First-principles data

formula & symmetry & case & method & remark & result & experiment \\
\hline
InCo2AsP & Fmm2 & - & MACE-MPA-0 (machine-learned potential) & doubtful: it relaxed to a cell whose proportions differ from the given one's by over 8% & shear modulus (VRH average) 13.20 GPa; Hill-averaged Young's modulus 37.61 GPa; elastic constant C$_{11}$ 121.3 GPa; elastic constant C$_{12}$ 106.9 GPa; elastic constant C$_{13}$ 65.18 GPa; elastic constant C$_{33}$ 82.73 GPa & - \\
tetragonal NaLiWO$_{4}$ & I-4, no. 82 & - & PET-OMat-S (machine-learned potential) & - & bulk modulus B$_{0}$ 28 GPa & - \\
GeIBr2 & C2/m & - & TASK & - & hole effective mass m$_{h}$* harmonically averaged over directions 2.175 m₀ & - \\
CdHgZn2Te4 & Pm & - & DFT-HSE06 & - & formation energy from the elements -0.50 eV per atom & - \\
monoclinic Ga$_{3}$B$_{3}$P$_{2}$Sb$_{4}$ & Cm, no. 8 & - & DFT-HSE06 & - & calculated minimum vertical band gap 0.939 eV & - \\
tetragonal Rh$_{2}$CoGe & I4/mmm, no. 139 & - & PET-OMat-S (machine-learned potential) & - & formation energy from the elements -0.23 eV per atom & - \\
trigonal SrCa$_{2}$CuSi$_{2}$O$_{8}$ & P-3m1, no. 164 & - & MACE-MPA-0 (machine-learned potential) & - & formation energy from the elements -2.73 eV per atom & - \\
ZnMoH6 & R-3m & - & RPA@r2SCAN & - & formation energy from the elements 0.54 eV per atom & - \\
tetragonal Fe$_{7}$Co$_{5}$PtNi & P4mm, no. 99 & at a pressure of 20 GPa & PBEsol+SOC & - & density of electronic states g(E) within roughly 0.4 eV on either side of the Fermi level 1.014 states/eV per atom; largest single-site spin moment (m$_{max}$) 2.695 Bohr magnetons; maximum absolute site-resolved orbital moment m$_{orb}$ 0.061 Bohr magnetons & - \\
Sn3ZrS3Se5 & P3m1 & - & HSEsol & - & calculated bandgap energy 1.22 eV & - \\
Pd4Ag5 & C2/m & +1.5% biaxial strain in the (001) plane, other dimensions held & DFT-PBEsol & - & density of electronic states g(E) within roughly 0.2 eV on either side of the Fermi level 0.371 states/eV per atom; energy relative to the unstrained structure 7.028 meV/atom; avg. in-plane stress (+ = tension) 4.621 GPa & - \\
tetragonal Tl$_{2}$NbBr$_{2}$I$_{4}$ & I4/mmm, no. 139 & lattice parameters set to Cs$_{2}$NbBr$_{2}$I$_{4}$ values & DFT-PBEsol & - & density of electronic states g(E) within roughly 0.2 eV on either side of the Fermi level 0.964 states/eV per atom & - \\
tetragonal AgSc$_{3}$As$_{2}$Te$_{2}$ & P-4m2, no. 115 & - & PET-MAD-S 1.6 (machine-learned potential) & - & wavenumber of the lowest-lying optical phonon at the Brillouin zone centre (negative if imaginary) 15.56 cm⁻¹ & - \\
tetragonal Mg$_{2}$La$_{2}$Sb$_{2}$C & I4/mmm, no. 139 & - & DFT-HSE06 & - & calculated bandgap energy 0.00 eV & - \\
cubic RuPtP & F-43m, no. 216 & - & DFT-r2SCAN & - & density of electronic states g(E) within roughly 0.2 eV on either side of the Fermi level 0.329 states/eV per atom; mean carrier speed at the Fermi energy 8.824 10⁵ m/s & - \\
orthorhombic BaAuGa$_{2}$ & Cmcm, no. 63 & - & r2SCAN+SOC & - & density of electronic states g(E) within roughly 0.2 eV on either side of the Fermi level 0.388 states/eV per atom & - \\
orthorhombic Pt$_{3}$Ni$_{3}$Cd$_{2}$ & Pmmm, no. 47 & nonmagnetic calculation & BLYP & - & density of electronic states g(E) within roughly 0.2 eV on either side of the Fermi level 1.229 states/eV per atom & - \\
B-Ta$_{2}$O$_{5}$ & C2/c, no. 15 & -2% (100) biaxial strain & DFT-HSE06 & - & cell parameter a 12.96 Å; cell length b 4.776 Å; lattice constant c 5.428 Å; density 8.990 g/cm³; avg. NN distance r$_{NN}$ 1.892 Å; shortest O–X distance (X in the first shell) 1.842 Å & Ta2O5 (C2/c): a = 12.785, b = 4.854, c = 5.528 Å (X-ray powder diffraction, on the paper's own axes); unstrained Ta2O5 (rhombic): density = 8.2 g/cm³ \\
rhombohedral Pb$_{3}$ZnS$_{4}$ & R-3m, no. 166 & - & DFT-r2SCAN & - & average volume per atom 23.8 Å³ per atom & - \\
rhombohedral Ga & R-3m, no. 166 & -0.75% (0001) biaxial strain & DFT-PBEsol & - & density of electronic states g(E) within roughly 0.4 eV on either side of the Fermi level 0.270 states/eV per atom; avg. in-plane stress (+ = tension) -0.896 GPa & - \\
rhombohedral InGa$_{3}$Sb$_{3}$As & R3m, no. 160 & -3% [11-20] uniaxial strain, lateral dimensions fixed & DFT-PBEsol & - & energy relative to the unstrained structure 8.478 meV/atom; σ (uniaxial, tension positive) -3.177 GPa & - \\
cubic MgYNi$_{4}$ & F-43m, no. 216 & -1% strain applied along the [110] axis & PET-OMat-S (machine-learned potential) & - & average volume per atom 14.1 Å³ per atom & - \\
Pt2Si3 & P63/mmc & - & MS1 & - & average volume per atom 15.8 Å³ per atom & - \\
FeTaTe3 & P21/m & spins ferromagnetic & HSE06+D3(BJ) & - & density of electronic states g(E) within roughly 0.2 eV on either side of the Fermi level 0.284 states/eV per atom; spin polarization ratio near the Fermi energy -30.05 %; largest single-site spin moment (m$_{max}$) 2.903 Bohr magnetons & - \\